Simulation summary

| formula | space group | system | method | remark | highest Γ-point phonon frequency [1/cm] | experiment |
|---|---|---|---|---|---|---|
| nitratine (sodium nitrate) | R-3c, no. 167 | -3% (0001) biaxial strain | PET-MAD-S 1.6 (machine-learned potential) | without LO-TO splitting | 1377 | NaNO3 (R-3c): highest zone-centre phonon 1384 cm⁻¹ (powder, film, micro-Raman) |
| OsSi | Pm-3m | - | DFT-PBE | without LO-TO splitting | 232 | - |
| Ge7Si3 | R3m | - | Tersoff (force field) | without LO-TO splitting | 499 | - |
| LuAl₂GaO₆ | R3, no. 146 | - | DFT-r2SCAN | without LO-TO splitting | 721 | - |
| zinc germanium nitride | R3m, no. 160 | under uniaxial strain of +2% in the [0001] direction | PBE+D3 | without LO-TO splitting | 720 | unstrained ZnGeN2 (Pna21): highest zone-centre phonon 785.9 cm⁻¹ (single crystal, polarized micro-Raman) |
| Ba₃BPO₃ | P6₃/mmc, no. 194 | +2% (0001) biaxial strain, out-of-plane dimension fixed | DFT-PBEsol | without LO-TO splitting | 1159 | - |
| rutile ZnF2 | P42/mnm | -0.8% uniaxial strain along [100] | DFT-PBEsol | without LO-TO splitting | 508 | unstrained ZnF2 (P42/mnm): highest zone-centre phonon 522 cm⁻¹ (polarized Raman scattering at room temperature) |
| Ga₅AlP₅As | Cm, no. 8 | - | GFN1-xTB (tight binding) | without LO-TO splitting | 387 | - |
| BaNbMnP₂ | I-4m2, no. 119 | - | SevenNet-0 (machine-learned potential) | without LO-TO splitting | 332 | - |
| sodium bismuth fluoride | R-3m, no. 166 | - | DFT (LDA) | without LO-TO splitting | 443 | - |
| ordered Ga₀.₅Al₀.₅P | R3m, no. 160 | - | GFN1-xTB (tight binding) | without LO-TO splitting | 371 | - |
| VFe2Al | Fm-3m | -1.5% uniaxial strain along [001] | PET-OMat-S (machine-learned potential) | without LO-TO splitting | 388 | - |